Calculated properties

At the r2SCAN+rVV10 level, monoclinic Te4S5 (C2) shows a volume of 28 Å³ per atom.

At the r²SCAN level, monoclinic InGaAl2O6 (C2/c) shows a volume of 12 Å³ per atom.

According to r2SCAN+rVV10, VSbO2F6 (Amm2) has a volume of 12 Å³ per atom.

According to r²SCAN, monoclinic Co5Ir2 (C2/m) has a volume of 12 Å³ per atom.

At the HSE06+D3 level, SiTe2 (P21/c) shows a volume of 31 Å³ per atom.

According to r²SCAN, orthorhombic Ca5Ir2ICl (Aea2) has a volume of 29 Å³ per atom.

At the r²SCAN level, tetragonal Ba3SrIn4O10 (P42/mmc) shows a volume of 16 Å³ per atom.

At the r2SCAN+rVV10 level, triclinic Se16O31 (P1) shows a volume of 15 Å³ per atom.

According to r²SCAN, NaY2Al7C7 (R3m) has a volume of 13 Å³ per atom.

At the r2SCAN+rVV10 level, Zn(OH)Cl (Pbca) shows a volume of 13 Å³ per atom.

At the r2SCAN+rVV10 level, hexagonal AcAt3 (P63/m) shows a volume of 45 Å³ per atom.

According to r²SCAN, CoNi4 (I4/m) has a volume of 11 Å³ per atom.

At the r2SCAN+rVV10 level, monoclinic Ge4Se7F2 (C2) shows a volume of 25 Å³ per atom.

At the r²SCAN level, cubic Ba3InO (Pm-3m) shows a volume of 33 Å³ per atom.

At the r²SCAN level, HfTi4N5 (R-3m) shows a volume of 10 Å³ per atom.

At the r²SCAN level, BaLaAu3Zn (P21/m) shows a volume of 26 Å³ per atom.

According to r2SCAN+rVV10, tetragonal Li2MgC3 (P-4n2) has a volume of 11 Å³ per atom.

According to r²SCAN, hexagonal GdHS (P-6m2) has a volume of 16 Å³ per atom.

According to B3LYP, KTbS2 (R-3m) has a volume of 27 Å³ per atom. Experimentally, KTbS2 (R-3m) has a volume of 25.94 Å³/atom (295 K, diffraction).

According to r²SCAN, triclinic Hf8TiGe15O48 (P1) (spin-restricted) has a volume of 14 Å³ per atom.

According to HSE, monoclinic KBiO2 (C2/c) has a volume of 20 Å³ per atom. As measured, it has a volume of 18.92 Å³/atom (diffraction).

According to r²SCAN, tetragonal LiAlGeSiN4 (I-4) has a volume of 10 Å³ per atom.

At the r2SCAN+rVV10 level, Cu3Hg2Be2Ga3Te10 (C2) shows a volume of 27 Å³ per atom.

At the r2SCAN+rVV10 level, triclinic Cs6TlPb5Br18 (P-1) shows a volume of 39 Å³ per atom.